Simulation summary

Compound  Space group  System  Theory  Result  lab value
monoclinic Rb2TlInO4  P2/m, monoclinic  -  MACE-MPA-0 (machine-learned potential)  mean atomic volume 16.8 Å³/atom  -
Zr3TiIn2C2  P3m1  -  PET-MAD-S 1.6 (machine-learned potential)  ΔHf -0.82 eV/atom  -
trigonal In3NAs2  P3m1, trigonal  -  r2SCAN  average DOS within approximately ±0.2 eV of the Fermi level 0.108 states/eV per atom  -
rhombohedral FrOsF6  R-3, rhombohedral  -  SCAN+rVV10  mean atomic volume 17.3 Å³/atom  -
stannite Ag2ZnSiS4  -  -  HSE06  CBM effective mass 0.23 m_e  -
MgTeO4  I-4  on the lattice of MgSeO4  rev-vdW-DF2  theoretical smallest valence-to-conduction band gap at the same k-point 3.255 eV  -
arsenopyrite iron arsenide sulfide  -  at 4.5 GPa  PBEsol  mean atomic volume 13.5 Å³/atom  FeAsS (P21/c) at ambient pressure: volume 14.62 Å³/atom (diffraction)
rhombohedral HgIn4P4Se  R3m, rhombohedral  -  HSE06  CBM effective mass 0.07 m_e  -
orthorhombic HfO2 (hafnium(IV) oxide)  Pca21, orthorhombic  at 10 GPa  PET-OMAD-S+D3(BJ) (machine-learned potential)  mean atomic volume 10.3 Å³/atom  HfO2 (P21/c) at ambient pressure: volume 11.53 Å³/atom (diffraction)
cubic Cd2Y  Fd-3m, cubic  -  LDA  average DOS within approximately ±0.2 eV of the Fermi level 1.023 states/eV per atom  -
rhombohedral SbInSe2  R-3m, rhombohedral  -  r2SCAN  mean atomic volume 27.2 Å³/atom  -
trigonal HfSn2O6  P-31m, trigonal  -  MACE-MPA-0+D3(BJ) (machine-learned potential)  ΔHf -2.45 eV/atom  -